Simulation summary

monoclinic YNbO₄ (P2/c, No. 13), (010) facet, d_slab = 5.4 Å by HSE06 -> computed electronic band gap 5.52 eV [lab value: bulk YNbO4 (C2/c): band gap 4.1 eV]
monoclinic Hf₂SnSSe₅ (Cm, No. 8), nanosheet, 1L by r2SCAN+D3(BJ) -> computed electronic band gap 0.60 eV
Zr5TiZn4 (P4/mmm), (110) surface, 4.6 Å film by PBEsol -> computed electronic band gap 0.00 eV
orthorhombic Sr₂Rh₃Sb₄ (Fmmm, No. 69), (001) facet, d_slab = 13.3 Å by r2SCAN -> computed electronic band gap 0.00 eV
hexagonal InSn (P6̄m2, No. 187), (112̄0) facet, d_slab = 19.4 Å by HSE06 -> computed electronic band gap 0.00 eV [lab value: bulk InSn (phase not stated): band gap 0 eV (a metal, no gap)]
monoclinic Rb₂CdSbH (P2₁/m, No. 11), (010) facet, d_slab = 7.1 Å by r2SCAN -> computed electronic band gap 1.30 eV
tetragonal GaSb (P4₂/mnm, No. 136) by WC -> computed electronic band gap 0.00 eV [lab value: GaSb (sphalerite, F-43m): band gap 0.7 eV]
Co3Ni2Ag (P-6m2), (11-20) surface, 6.4 Å film by HSE06 -> computed electronic band gap 0.00 eV
tetragonal CoRh₄ (I4/m, No. 87) by HSE12s -> computed electronic band gap 0.00 eV
orthorhombic BaSr₂Zn₄ (Immm, No. 71), (100) facet, d_slab = 6.6 Å by HSE06 -> computed electronic band gap 0.00 eV
CdHg2Zn2S5 (R3m), (11-20) surface, 8.0 Å film by HSEsol+SOC -> computed electronic band gap 2.24 eV
orthorhombic AgHgSI (P2₁2₁2₁, No. 19), (010) facet, d_slab = 3.8 Å by HSE06 -> computed electronic band gap 3.13 eV
Cs2SrSe2O8 (R-3m) by HSE06 -> computed electronic band gap 6.10 eV
tetragonal NbMn₄P₂ (P4₂/mnm, No. 136), (001) facet, d_slab = 9.0 Å by HSE06 -> computed electronic band gap 0.00 eV
antifluorite Rb₂O, (110) facet, d_slab = 14.2 Å by HSE06 -> computed electronic band gap 1.75 eV
orthorhombic Pt₃In₂Sb (Cmcm, No. 63), (010) facet, d_slab = 10.6 Å by HISS -> computed electronic band gap 0.00 eV
monoclinic Lu₄As₂SbBi (P2/m, No. 10) by HSE06 -> computed electronic band gap 0.00 eV
trigonal Ag₂CrO₂ (P3̄m1, No. 164), (101̄0) facet, d_slab = 10.1 Å by HSE12s -> computed electronic band gap 0.00 eV
rhombohedral VMoF₆ (R3̄, No. 148) by PBEsol -> computed electronic band gap 0.00 eV
tetragonal Sc₃Co₂Zn (P4/mmm, No. 123), (101) facet, d_slab = 8.9 Å by r2SCAN -> computed electronic band gap 0.00 eV
monoclinic ZrNbSe₄ (P2/m, No. 10), nanosheet, 2L by HSE06+D3(BJ) -> computed electronic band gap 0.00 eV
hexagonal BaCu₂Si (P6₃/mmc, No. 194), (101̄0) facet, d_slab = 7.2 Å by r2SCAN+SOC -> computed electronic band gap 0.00 eV
BaAg2BSe4 (I-42m), (100) surface, 13.6 Å film by HSE06 -> computed electronic band gap 0.00 eV
hexagonal Ca₂Mg₃Ir (P6₃/mmc, No. 194) by mBEEF -> computed electronic band gap 0.00 eV
hexagonal ordered Hf₀.₅Zr₀.₅N (P6₃/mmc, No. 194), (112̄0) facet, d_slab = 7.9 Å by HSE06 -> computed electronic band gap 0.00 eV
tetragonal ordered Mg₀.₈Zn₀.₂In (P4/mmm, No. 123), (110) facet, d_slab = 6.7 Å by BEEF-vdW -> computed electronic band gap 0.00 eV
tetragonal MgPt₂In (I4/mmm, No. 139), (100) facet, d_slab = 8.3 Å by HISS -> computed electronic band gap 0.00 eV
Hf5C4N (I4/m) by HSE06 -> computed electronic band gap 0.00 eV
orthorhombic Zr₂CoSi (Pmc2₁, No. 26) by HSE06 -> computed electronic band gap 0.00 eV
BaPdAg2Ga4 (R-3m), (10-10) surface, 3.8 Å film by r2SCAN+D3(BJ)-ATM -> computed electronic band gap 0.00 eV
rhombohedral RhPdO₂ (R3̄m, No. 166), (101̄0) facet, d_slab = 5.2 Å by HSE06 -> computed electronic band gap 0.00 eV [lab value: bulk RhPdO2 (R-3m): band gap 0 eV (metallic, no gap)]
tetragonal Rb₂TaSBr₅ (I4mm, No. 107) by PBEsol -> computed electronic band gap 1.57 eV